r²SCAN run on scheelite SrWO₄ [I4₁/a], (001) surface plane, 11.8 Å thick finished: ionization potential = 7.52 eV
LDA (VWN) run on BaSrBiNbO₆ [I4̄] (remark: doubtful: it includes the strain energy of another functional's geometry) finished: energy of mixing from Ba2BiNbO6 and Sr2BiNbO6 in the I4/m structure = -0.037 meV/atom
PBEsol run on Al₂InGaSb₄ [P4̄2m] finished: volume = 30.4 Å³/atom
HSE06 run on HfO2 [Pca21], (100) surface, 10.5 Å film (remark: doubtful: the cells may differ in a second way, such as a distortion that only some of them made, so their differences needn't come from the stated change) finished: theoretical smallest direct gap = 5.630 eV [observed: bulk HfO2 (monoclinic, P21/c): smallest direct gap = 5.61 eV (powder, 300 K, diffuse reflectance)]
PBEsol run on HfMn₃Fe₃Si₅Ge [P1] (remark: not the ground state) finished: formation energy = -0.54 eV/atom
HSE06@PBE run on Sb₄Se₃S₃ [Pmn2₁] finished: theoretical smallest direct gap = 1.375 eV [observed: Sb4Se3S3 (alloy, Pnma): band gap = 1.33 eV (nanostructure, optical absorption)]
r²SCAN run on BeCd4Se2Te3 [Cm] finished: lattice constant a = 22.74 Å, lattice constant b = 4.370 Å, lattice constant c = 6.232 Å, density = 5.568 g/cm³, mean distance to the nearest neighbour = 2.574 Å, β of the conventional cell = 105.7 °
HSEsol run on 4H-Ge, substitutional In (InGe) (site 1 of 2), 12.5% In-doped finished: theoretical gap between filled and empty levels = 0.000 eV
SevenNet-l3i5+D3(BJ) (machine-learned potential) run on InGaS2 [R3m] finished: volume = 24.0 Å³/atom
PBE run on wurtzite InN [P63mc], (11-20) surface, 3.5 Å film finished: ionization potential = 5.45 eV
PBE run on LiNbO3-type LiTaO₃, W replacing Ta (WTa), 1-in-8 replacement (remark: doubtful: it includes the strain energy of another functional's geometry) finished: substitution energy = 3.47 eV
PET-OMat-S (machine-learned potential) run on ZrAsP [Pmc2₁] finished: volume = 18.1 Å³/atom
PBE run on InPbI₃ [Cmcm] finished: formation energy = -0.70 eV/atom
PBEsol run on Mg₂AlIn [P2/m], neutral Al self-interstitial (Alᵢ), simulation box of 32 atoms finished: largest shift of a host atom = 0.827 Å
MACE-MPA-0 (machine-learned potential) run on ScIrSi₃ [I4mm] finished: formation energy = -0.64 eV/atom
revPBE+D3 run on Al₂Ga₂Te₂SeS, two-dimensional crystal (remark: doubtful: it includes the strain energy of another functional's geometry) finished: formation energy = -0.47 eV/atom